[r2SCAN+U] Mg2MnVO4 (R-3m, #166): B0 = 169 GPa
[DFT-r2SCAN] Cu3InO6 (C2/m, #12) (remark: the magnetic order is undecided): highest magnetic moment on any atom = 0.62 μB, saturation magnetisation μ_0M_s = 0.14 T, absolute spin polarisation at the Fermi level = 42 %, energy advantage of parallel spin alignment over the best alternative arrangement = -22 meV per magnetic atom
[DFT-r2SCAN] Cr2Ga2C (P63/mmc): V/N = 12.5 Å³ per atom
[r2SCAN+rVV10] NiSb2Te5 (P3, #143): density = 6.52 g cm⁻³, E_hull (compound itself excluded from the hull) = 54 meV/atom, energy of cohesion = 3.00 eV per atom, density of states at the Fermi level = 0.23 per eV per atom
[DFT-r2SCAN] LiSr3OsO6 (C2/c): E_form = -2.36 eV per atom
[DFT-r2SCAN] Sr4CaSi2 (Pmc21): density = 3.01 g cm⁻³, E_hull (compound itself excluded from the hull) = 28 meV/atom, energy of cohesion = 3.06 eV per atom, density of states at the Fermi level = 0.13 per eV per atom
[DFT-HSE06] Ag2FeGaTe4 (P-4m2, #115): theoretical minimum direct energy gap = 0.79 eV, theoretical energy gap including spin-orbit interaction = 0.78 eV
[DFT-r2SCAN] Y3CuO5 (C2/m, #12): E_form = -3.20 eV per atom
[DFT-r2SCAN] LaPa3O4 (Pm-3m, #221): B0 = 190 GPa
[r2SCAN+rVV10] ordered W0.5Mo0.5N2 (Pmmn, #59): E_form = -0.47 eV per atom
[r2SCAN+rVV10] alpha-MnTe (P63/mmc): V/N = 24.1 Å³ per atom [experiment: volume = 26.62 Å³/atom (diffraction)]
[r2SCAN+rVV10] Ga2AlSbTe6 (P1): V/N = 32.5 Å³ per atom
[DFT-HSE06] Na3LaOs2Si2O12 (P21): theoretical minimum direct energy gap = 2.27 eV, density = 5.50 g cm⁻³, E_hull (compound itself excluded from the hull) = 67 meV/atom
[DFT-r2SCAN] ZrMnPd6 (P4/mmm, #123): density = 10.53 g cm⁻³, E_hull (compound itself excluded from the hull) = 1 meV/atom, energy of cohesion = 4.81 eV per atom, density of states at the Fermi level = 0.61 per eV per atom
[r2SCAN with spin-orbit coupling, self-consistent] Fe6C (P-3m1, #164): self-consistent r2SCAN magnetocrystalline anisotropy constant K = 1.97 MJ/m³, magnetocrystalline anisotropy energy (MAE) per magnetic atom from self-consistent r²SCAN calculations = 0.159 meV
[DFT-r2SCAN] Sr3RhO5 (C2/c, #15) (remark: the magnetic order is undecided): highest magnetic moment on any atom = 0.54 μB, saturation magnetisation μ_0M_s = 0.09 T, absolute spin polarisation at the Fermi level = 100 %, energy advantage of parallel spin alignment over the best alternative arrangement = 2 meV per magnetic atom
[DFT-r2SCAN] Mn2CuAl (Fm-3m, #225): noncollinear stabilization energy relative to the most stable collinear configuration = 74.8 meV per magnetic atom, energy lowering due to spin noncollinearity with the structure frozen = 68.8 meV per magnetic atom, energy lowering from the most stable planar or collinear to a non-coplanar spin structure = 0.0 meV per magnetic atom, E(trial's own order) − E(lowest order found, collinear or not) = 74.8 meV per magnetic atom, angle between the nearest non-collinear spins = 99 degrees, net moment per magnetic atom from an unconstrained noncollinear calculation = 2.36 μB
[derived from DFT (r2SCAN)] Na3Si3N5 (Cm, #8): starting DFT (r2SCAN) gap for G0W0 = 2.95 eV
[DFT-HSE06] Ca4HfSi4O14·5H2O (P1, #1): theoretical band gap = 5.85 eV
[DFT-r2SCAN] Sr2BeIrO6 (Fm-3m, #225): E_form = -2.13 eV per atom
[DFT-r2SCAN] Ni9Sn(121) (P4/m, #83): surface energy per unit area = 1.74 J/m2
[r2SCAN+rVV10] LiAc2AgAs2Te (R3m, #160): theoretical minimum direct energy gap = 1.33 eV
[r2SCAN+rVV10] B2O3 (P1, #1): V/N = 15.9 Å³ per atom [experiment: B2O3 (P3121): volume = 9.05 Å³/atom (diffraction)]
[DFT-r2SCAN] Mg3Be4CO2N2 (R-3m, #166): magnetic moment per atom = 0.00 Bohr magnetons per atom
[DFT-r2SCAN] SrWBS5 (P-1, #2): theoretical band gap = 1.06 eV
[spin-polarised G0W0@HSE06 (with r2SCAN+U's spin-orbit coupling added)] Cu2Cd3O5 (C2/c, #15), start: HSE06: G0W0(HSE06) quasiparticle gap including SOC = 1.44 eV, CBM spin splitting (G0W0+SOC, HSE06 starting point) = 0.18 eV, E(lowest empty d) − E_CBM (G₀W₀/HSE06 + SOC) = 1.75 eV
[DFT-r2SCAN] SrZr2VN5 (P21/c): E_form = -1.57 eV per atom
[r2SCAN+rVV10] Cr3TeSe2(10-10) (P63/mmc, #194): work function φ = 4.26 eV
[DFT-r2SCAN] Ti5BAs3 (P63/mcm, #193): modulus of elasticity in shear = 111 GPa, tensile modulus = 269 GPa
[r2SCAN+U] BaCoInO4 (P21/c, #14): V/N = 13.2 Å³ per atom
[r2SCAN+U] ScAl3Mo4O12 (R-3, #148): E_form = -2.69 eV per atom
[r2SCAN+rVV10] InPa2S6 (P-3): E_form = -1.55 eV per atom